Simulation summary

compound & symmetry & system & expt. & theory & result \\
\hline
AuAlTeSe & P4/nmm & -0.5% biaxial strain in the (001) plane & - & rev-vdW-DF2 & DOS near EF (about ±0.2 eV) 0.236 states/eV per atom; strain energy per atom 0.593 meV atom⁻¹; half-trace of the in-plane stress tensor (compression negative) -0.754 GPa \\
Sc2InAlO6 & R3 & +2% biaxial strain in the (0001) plane, other dimensions held & - & SCAN & theoretical bandgap energy 3.62 eV \\
BC₂Li₂ & I4/mmm & - & - & r²SCAN & DOS near EF (about ±0.2 eV) 0.264 states/eV per atom \\
GeO₈Ti₃ & Pmmm & - & - & GGA-PBEsol & atomic volume 10.1 A^3/atom \\
Ba₆O₂SnZr & P4/mmm & +3% axial strain in the [001] direction & - & PET-MAD-S 1.6 (machine-learned potential) & atomic volume 33.7 A^3/atom \\
O₆PbSrZr₂ & I4̄2m & (001) in-plane biaxial strain of +1.5% & - & MACE-MPA-0 (machine-learned potential) & lowest zone-centre optic mode frequency (negative when imaginary) -101.0 1/cm \\
Al₂LuO₆Ti & P4/mmm & at the lattice parameters of LuYAl₂O₆ & - & GGA-PBEsol & mean distance to the closest neighbouring atom 1.977 Å; ⟨d⟩ from the Ti site to its 12 NNs 2.581 Å \\
RuSi & F-43m & - & RuSi (P213): band gap = 0.31 eV (activated resistivity) & GW (G0W0 from PBE) & theoretical lowest direct band-gap energy E_dir 0.660 eV \\